First-principles data

Task: estimate the PBEsol result for tetragonal Ta4TiW5 (P4/mmm) (remark: without LO-TO splitting).
Answer: top zone-centre optical mode 278 cm^-1

Task: estimate the PBEsol result for orthorhombic MoCu5 (Cmmm) (remark: without LO-TO splitting).
Answer: top zone-centre optical mode 265 cm^-1

Task: estimate the PBEsol result for orthorhombic Ba4SeS2Te (Pmmm) (under uniaxial strain of +0.5% in the [001] direction) (remark: without LO-TO splitting).
Answer: top zone-centre optical mode 192 cm^-1

Task: estimate the PBEsol result for cadmoselite (CdSe) (remark: without LO-TO splitting).
Answer: top zone-centre optical mode 184 cm^-1

Q: What does PET-OMAD-S (machine-learned potential) give for Mg4Te3S (Cm) (remark: without LO-TO splitting)?
A: The top zone-centre optical mode is 303 cm^-1.

As measured, SiSe2 (bulk chain structure of edge-sharing tetrahedra, Ibam) at ambient pressure has a highest zone-centre phonon of 515 cm⁻¹ (Raman).
Q: What does r2SCAN+D3(BJ) give for orthorhombic SiSe2 (Ibam) (under 6 GPa pressure) (remark: without LO-TO splitting)?
A: The top zone-centre optical mode is 522 cm^-1.

Task: estimate the PBEsol result for hexagonal ZrPtGa (P6_3/mmc) (under uniaxial strain of +0.75% in the [11-20] direction) (remark: without LO-TO splitting).
Answer: top zone-centre optical mode 260 cm^-1

Q: What does rVV10 give for trigonal Sn2SSeTe2 (P3m1) (+2% biaxial strain parallel to (0001), zero out-of-plane strain) (remark: doubtful: it relaxed to a cell whose proportions differ from the given one's by over 8%; without LO-TO splitting)?
A: The top zone-centre optical mode is 217 cm^-1.